Simulation summary

When α-Mg is calculated with LDA (VWN), the calculated band gap is 0.0 eV. Experiment gives Mg (P63/mmc) a band gap of 0 eV (a metal, no gap).
We ran GGA-PBE on Cu2Te (space group No. 44) and found that its volume is 22 Å³/atom.
We ran revPBE+D3(BJ) on a freestanding sheet of In3GaSe3S (under an in-plane biaxial strain of -2.4%) and found that its hole mass (harmonic mean over directions) is 0.288 m_e.
We ran GGA-PBE on FeCoB2 (space group No. 31) and found that its formation energy is -0.4 eV/atom.
When BeVMn (space group No. 40) (+1.5% biaxial strain in (001), no Poisson relaxation) is calculated with GGA-PBEsol (remark: doubtful), the energy relative to the unstrained cell is 7.068 meV/atom.
When Cu2Mn5Si4O14 (space group No. 2) is calculated with r²SCAN, the net magnetic moment is 0.2 μB/atom.
We ran HSE on Al4PAs2Sb (space group No. 6) (under uniaxial strain of +1.6% in the [001] direction) and found that its calculated band gap is 1.3 eV.
We ran PET-OMat-S (machine-learned potential) on Zr2VRu3Si3 (space group No. 38) (remark: without LO-TO splitting) and found that its highest zone-center phonon frequency is 417 cm-1.